As measured, ZrSiO4 (I41/amd) has a volume of 10.94 Å³/atom (diffraction). At the RPBE level, zirconium silicate (space group I-4m2) shows an average volume per atom of 11.8 Å3/atom.
According to WC, gallium aluminum antimonide (GaAlSb2) (space group P-4m2) has an average volume per atom of 28.9 Å3/atom.
At the DFT-PBEsol level, tantalum niobium phosphide (TaNbP2) (space group Imm2) (biaxial ε_∥ = -1%, (010) plane) shows an average volume per atom of 15.4 Å3/atom.
According to GFN1-xTB (tight binding), lithium titanium sulfide (LiTi3S6) (space group P-3m1) (biaxial ε_∥ = +2%, (0001) plane) (remark: doubtful: it relaxed to a cell whose proportions differ from the given one's by over 8%) has an average volume per atom of 16.5 Å3/atom.
According to DFT-PBEsol, intermetallic Mo6PtAl (space group Pm-3) (uniaxial [111] strain of +2.25%) has an average volume per atom of 15.2 Å3/atom.
When MoN (P63mc) is measured, the volume is 10.01 Å³/atom (diffraction). At the DFT-PBEsol level, NiAs-type MoN (space group P63/mmc) shows an average volume per atom of 9.8 Å3/atom.
At the DFT (r2SCAN) level, Pt6GaPb (space group P4/mmm) (+1.5% biaxial strain in the (100) plane) shows an average volume per atom of 16.3 Å3/atom.
According to rigid-ion Morse (force field), barium zirconium titanium oxide (Ba3ZrTi2O9) (space group Cmm2) (remark: doubtful) has an average volume per atom of 13.5 Å3/atom.
Experimentally, LaRu3Si2 (P63/m) has a volume of 16.55 Å³/atom (diffraction). According to DFT (LDA), LaRu3Si2 (space group P6/mmm) has an average volume per atom of 16.0 Å3/atom.
At the MACE-MPA-0 (machine-learned potential) level, barium bismuth niobium oxide (Ba2BiNbO6) (space group Amm2) (at 5 GPa) shows an average volume per atom of 16.2 Å3/atom.
At the DFT-PBEsol level, intermetallic Ta6Mo (space group C2/m) (uniaxial [010] strain of +3%) shows an average volume per atom of 17.4 Å3/atom.
At the revTPSS level, yttrium rhodium silicide (YRh2Si2) (space group I4/mmm) (at 6 GPa) shows an average volume per atom of 15.5 Å3/atom.